{"compound": "LiMg16Zn15Te31F (111) surface", "space_group": "No. 8", "method": "r²SCAN", "surface energy per unit area [J/m²]": 0.34}
{"compound": "Mg4(SO4)3(SeO4)", "space_group": "P-4m2", "method": "HSE06", "theoretical VBM–CBM gap [eV]": 6.15}
{"compound": "IrPtZn2", "space_group": "No. 225", "method": "r²SCAN", "modulus of rigidity (G) [GPa]": 84.5, "Young modulus [GPa]": 225}
{"compound": "Mg8MoSn7Sb15Te", "space_group": "P1", "method": "r2SCAN+rVV10", "modulus of rigidity (G) [GPa]": 15, "Young modulus [GPa]": 40}
{"compound": "BiRhO3", "space_group": "No. 161", "method": "HSE06", "theoretical VBM–CBM gap [eV]": 1.96, "experiment": "BiRhO3 (Pnma): band gap = 1.3 eV (powder, diffuse reflectance)"}
{"compound": "Tb3InSe6", "space_group": "No. 58", "method": "r²SCAN", "formation energy [eV per atom]": -1.81}
{"compound": "IrAl2 (110) surface", "space_group": "No. 139", "method": "r²SCAN", "surface energy per unit area [J/m²]": 0.84}
{"compound": "Ba6Pd3Au", "space_group": "No. 11", "method": "r²SCAN", "modulus of rigidity (G) [GPa]": 8, "Young modulus [GPa]": 21}